Calculated properties

Within r2SCAN, YInAl2O6 (Imm2) is found to have a calculated bandgap energy of 2.9 eV.
the GaAl2P3(010) surface (Cc) (5.8 Å film) was studied in optB88-vdW, where its calculated bandgap energy equals 0.5 eV.
the alpha-PbO2-type germanium dioxide(100) surface (8.8 Å film) was studied in PBE, where its calculated bandgap energy equals 1.7 eV. In experiments on bulk GeO2 (rutile, P42/mnm), the band gap is 4.68 eV (10 K, optical absorption).
the InGaAsBi(11-20) surface (R3m) (6.6 Å film) was studied in PBE, where its calculated bandgap energy equals 0.2 eV.
Within PBE, the (100) surface of YNbO4 (yttrium niobate) (P21) (15.3 Å film) is found to have a calculated bandgap energy of 2.6 eV. As measured, bulk YNbO4 (C2/c) has an optical gap of 4.3 eV (luminescence excitation spectrum).
the SnSiO4(100) surface (P-421m) (6.8 Å film) was studied in HSE06@PBE, where its calculated bandgap energy equals 3.7 eV.
Within HSE06, the cubic boron arsenide(110) surface (15.3 Å film) is found to have a calculated bandgap energy of 1.1 eV. Experiment gives BAs (cubic, F-43m) a band gap of 2.1 eV (single crystal, (110) face, approximate, interior of cleaved surface, p-type, possible tip-induced band bending, scanning tunnelling spectroscopy).
Ge2NBr (Pmn21) was studied in optB88-vdW, where its calculated bandgap energy equals 1.0 eV.
Within r2SCAN, SnS2 (tin disulfide) (Fd-3m) is found to have a calculated bandgap energy of 1.5 eV. Measurements on SnS2 (hexagonal, P-3m1) find a band gap of 2.22 eV (300 K).
Within rev-vdW-DF2, a sheet of GeBiSbS4 (R3m) (2 layers) is found to have a calculated bandgap energy of 0.6 eV.
NaAgLi2S2 (P-4m2) was studied in HSEsol, where its calculated bandgap energy equals 2.6 eV.
the MoGe(10-10) surface (P6/mmm) (10.9 Å film) was studied in PBEsol, where its calculated bandgap energy equals 0.0 eV.
Within PBEsol, the wurtzite indium antimonide(11-20) surface (P63mc) (9.2 Å film) is found to have a calculated bandgap energy of 1.0 eV. In experiments on bulk InSb (ZnS type, F-43m), the band gap is 0.17 eV (298 K).
the InBAlAs3(100) surface (Imm2) (5.7 Å film) was studied in HSE06, where its calculated bandgap energy equals 0.0 eV.
NbMo2WTe8 (Pm) was studied in r2SCAN+D3(BJ)-ATM, where its calculated bandgap energy equals 0.0 eV.
the In2GaAs2Sb(11-20) surface (P3m1) (6.5 Å film) was studied in PBEsol, where its calculated bandgap energy equals 0.3 eV.
The (11-20) surface of CuCrS2 (copper chromium disulfide) (R3m) (6.9 Å film) was studied in SCAN, where its calculated bandgap energy equals 0.2 eV. As measured, CuCrS2 (R3m) has a band gap of 0.83 eV (nanostructure, UV-vis-NIR absorption).
La4Zr3O12 (R-3) was studied in HSE06@PBE, where its calculated bandgap energy equals 5.9 eV.
A slab cut parallel to the (100) plane of Ta3B2 (about 9 Å thick) was studied in PBE, where its calculated bandgap energy equals 0.0 eV.
Within PBE, HfSi2GeO8 (P-1) is found to have a calculated bandgap energy of 2.5 eV.
Within r2SCAN, the half-Heusler MgNiBi(110) surface (F-43m) (11.1 Å film) is found to have a calculated bandgap energy of 0.0 eV.
the α-germanium telluride(11-20) surface (8.3 Å film) was studied in optB88-vdW, where its calculated bandgap energy equals 0.6 eV. In experiments on bulk GeTe (R3m), the optical gap is 0.8 eV (crystalline, approximate absorption edge, probably Burstein-shifted above the true gap).
A sheet of 4Hb-TaSe2 (P63/mmc) (2 layers) was studied in LDA, where its calculated bandgap energy equals 0.0 eV. Measurements on bulk TaSe2 (phase not stated) find a band gap of 0 eV (a metal, no gap).
Within LDA, the (010) surface of Ti2SiGe (C2/m) (3.7 Å film) is found to have a calculated bandgap energy of 0.0 eV.